First-principles data

Crystal; Space group; Case; Method; Remark; Result; expt.
RbNaS; P4/nmm; +0.5% uniaxial strain along [001]; PET-MAD-S 1.6 (machine-learned potential); -; atomic volume 27.6 Å³/atom; unstrained RbNaS (P4/nmm): volume = 27.78 Å³/atom (diffraction)
Sr6SiO8; Fm-3m; -; rev-vdW-DF2; doubtful: it includes the strain energy of another functional's geometry; formation energy per atom -2.86 eV/atom; -
ordered PbS0.2Te0.8; C2/m; -; DFT-r2SCAN; -; calculated minimum direct band gap 0.973 eV; -
Fe5CoTe6; R-3; -; DFT-PBEsol; doubtful; calculated energy band gap 0.00 eV; -
HHgOF; Pnma; -; vdW-DF-cx; -; calculated minimum direct band gap 0.516 eV; -
Ba2Ca2Au4AsP3; Cm; -; DFT-r2SCAN; -; "highest Gamma-point phonon wavenumber of the calculated cell 286.1 cm^-1; mixing enthalpy with respect to P-3m1 BaCaAu2As2 and P-3m1 BaCaAu2P2 1.734 meV per atom"; -
Cd6S3Se2Te; P3m1; -; DFT (LDA); -; atomic volume 26.9 Å³/atom; -
β-sodium azide; -; -; DFT-r2SCAN; -; atomic volume 14.2 Å³/atom; -
Ca2Zn3O5; R3m; -; DFT-HSE06; -; atomic volume 14.1 Å³/atom; -
Cd3HgZn2S6; P3m1; -; TASK; -; calculated minimum direct band gap 2.053 eV; -
K3InBr4; I4/mmm; +3.6% biaxial strain in the (001) plane, other dimensions held; DFT-HSE06; -; calculated minimum direct band gap 3.375 eV; -
wurtz-stannite Cu2CdSiS4; -; -0.75% uniaxial strain along [010]; SevenNet-0 (machine-learned potential); -; "E(ε) − E(0) 0.199 meV per atom; tension-positive uniaxial stress -0.438 GPa"; -
SrCaTi2O6; Imm2; -; DFT-r2SCAN; -; "mass per unit volume 4.579 g/cc; mean NN distance 2.024 angstrom; lattice constant a 5.473 angstrom; b lattice parameter 7.696 angstrom; c lattice constant 5.500 angstrom; average distance between Ca and its 5 nearest neighbours 2.457 angstrom"; -
In2Au3Sb5; R3m; -; MACE-MPA-0 (machine-learned potential); -; minimum optical phonon frequency ω_min at the Γ point (imaginary modes negative) 15.47 cm^-1; -
CoIr5; P4/mmm; -; MACE-MPA-0 (machine-learned potential); -; "Voigt–Reuss–Hill shear modulus 201.1 GPa; Young's modulus (Voigt–Reuss–Hill average) 508.5 GPa; C11 689.0 GPa; C12 194.3 GPa; C13 246.9 GPa; C33 503.5 GPa"; -
LaAgTe; P4/nmm; +1.5% uniaxial strain along [100], other dimensions held; PET-MAD-S 1.6 (machine-learned potential); -; minimum optical phonon frequency ω_min at the Γ point (imaginary modes negative) 26.36 cm^-1; -
Sc2ZnAl; P4/mmm; +1% biaxial strain in the (110) plane; DFT-r2SCAN; without LO-TO splitting; highest optical phonon frequency at Γ 275 cm^-1; -
CdZn3Se2Te2; Cm; +2.4% biaxial strain in the (001) plane; Stillinger-Weber (force field); -; atomic volume 27.5 Å³/atom; -
Cs2TeO4; I4/mmm; on the lattice of Rb2TeO4; DFT-PBEsol; -; εs 17.3; -
NbTa2; Fd-3m; -; DFT-PBEsol; -; incompressibility 196 GPa; -
In4AlGaN6; Pm; -; DFT-PBEsol; without LO-TO splitting; highest optical phonon frequency at Γ 667 cm^-1; -
Ra2LaFeO6; Fm-3m; -; DFT-PBEsol; not the ground state; "Voigt–Reuss–Hill shear modulus 61.74 GPa; Young's modulus (Voigt–Reuss–Hill average) 160.8 GPa; C11 247.8 GPa; C12 79.53 GPa; C44 50.10 GPa; maximum spin magnetic moment on a single atom 2.304 Bohr magnetons"; -
VNiPt2; P4/mmm; -; WC; -; magnetization M 0.28 μ_B/atom; -
Ca2Pd3In; R-3m; -; DFT-HSE06; -; "C33 164.6 GPa; C44 25.34 GPa; Voigt-Reuss-Hill Poisson ratio ν_VRH 0.317; longitudinal sound velocity vl (polycrystalline) 4.252 km/s; vt (polycrystal) 2.200 km/s; elastic Debye temperature θD 267.5 K"; -
VTa4NbC6; P-3m1; -; MS-PBEl; -; atomic volume 10.8 Å³/atom; -
Zr4Ta; P-1; -; DFT-HSE06; doubtful: it relaxed to a cell whose proportions differ from the given one's by over 8%; atomic volume 22.2 Å³/atom; -
Mg2CdO3; Immm; -; DFT-r2SCAN; -; atomic volume 10.7 Å³/atom; -
Ca3S2Te; P-3m1; -; DFT-PBEsol; without LO-TO splitting; highest optical phonon frequency at Γ 289 cm^-1; -
CsRbMg2P2; P4mm; -; DFT-r2SCAN; -; atomic volume 28.1 Å³/atom; -
MgZn4S2Se3; R3m; -; DFT-PBEsol; -; atomic volume 21.8 Å³/atom; -
Li2Ga2Se3Te; C2; -; DFT (LDA); -; formation energy per atom -0.81 eV/atom; -
LiCaYF6; P3; -; DFT-PBEsol; -; incompressibility 84 GPa; -